[r²SCAN+U] breathing pyrochlore Cr₄GaLiO₈: average volume per atom = 10.1 Å³ per atom
[Boltzmann equation in r²SCAN] trigonal Sn₂GeTe₃ [P3₁]: ratio of largest to smallest principal lattice thermal conductivity at 300 K from the phonon Boltzmann equation at the r²SCAN level = 1.56, minimum principal component of κph(300 K) from the BTE at the r²SCAN level = 0.83 W/mK, mean ratio of phonon line width to phonon frequency at 300 K (DFT-BTE, r2SCAN) = 2.65 %, average lattice thermal conductivity at 300 K from the Boltzmann transport equation with r2SCAN = 1.14 W/mK
[r2SCAN meta-GGA] hexagonal Ga₄Ni₈HfMg₃ [P-6m2]: density ρ = 7.48 g/cm³, formation energy with respect to competing phases = 59 meV per atom, cohesive energy per atom = 4.10 eV/atom, N(EF) = 0.56 per eV per atom
[r2SCAN meta-GGA] tetragonal ordered Na₀.₅Li₁.₅CuSn [P-4m2]: ΔR between polarizations at 633 nm = 3 points, red-green coordinate a* minus yellow-blue coordinate b* = 81
[r2SCAN meta-GGA] β-trigermanium tetranitride [P6₃/m], temperature: 300: lattice thermal conductivity along the c axis at 300 K (BTE, r2SCAN) = 104.17 W/mK, r2SCAN lattice thermal conductivity to linear CTE ratio κL/α at 300 K = 36.95 MW/m
[r2SCAN meta-GGA] trigonal VZrCr₂O₆ [P-31c]: maximum on-site magnetic moment = 2.37 μ_B, volume magnetization μ0M = 0.00 T, min(E_non-FM) − EFM = -175 meV per magnetic atom
[r²SCAN+rVV10] rhombohedral In₆Cu₃TlGeTe₁₃ [R3]: shear modulus = 13 GPa, Young's modulus = 35 GPa
[r2SCAN meta-GGA] orthorhombic iron ditelluride: average volume per atom = 21.2 Å³ per atom [experiment: volume = 21.44 Å³/atom (diffraction)]
[r2SCAN meta-GGA] monoclinic Ti₂₀Ge₉Sb₃ [Pm]: shear modulus = 70 GPa, Young's modulus = 178 GPa
[r2SCAN meta-GGA] L12-ordered PtFe₃: maximum on-site magnetic moment = 3.12 μ_B, volume magnetization μ0M = 2.08 T, abs((N_↑ − N_↓)/(N_↑ + N_↓)) at EF = 77 %, min(E_non-FM) − EFM = 117 meV per magnetic atom [experiment: ordered moment = 2.7 μB (for Fe), saturation moment per atom = 2.15 μB]
[r²SCAN+rVV10] orthorhombic AlNaAs₄ [Pnma]: density ρ = 4.15 g/cm³, formation energy with respect to competing phases = 30 meV per atom, cohesive energy per atom = 3.21 eV/atom
[G0W0@r²SCAN] trigonal ZrSeS [P3m1]: n-type Fermi surface complexity factor Nv*K* from G0W0 = 5.1, electron effective mass m* from single-shot GW along the axis of smallest mass = 0.53 m_0, maximum eigenvalue of the G0W0 electron effective mass tensor = 2.04 m_0, assured Fermi surface complexity factor for electrons from G0W0 = 5.1, assured DOS mass md* for electrons from G₀W₀ = 2.09 m_0
[r2SCAN meta-GGA] tetragonal Cu₂SCl [I-42d]: average volume per atom = 18.6 Å³ per atom
[r²SCAN+rVV10] monoclinic TiLaSiO₄N [Cc]: net magnetization = 0.00 μB per atom
[DFT (PBEsol)] CaGe2 [I41/amd], (112) surface: γ_surf = 0.49 J/m2
[DFT (PBEsol)] orthorhombic BeRuP (001) [Pnma] (remark: perhaps lowered by a distortion): γ_surf = 0.57 J/m2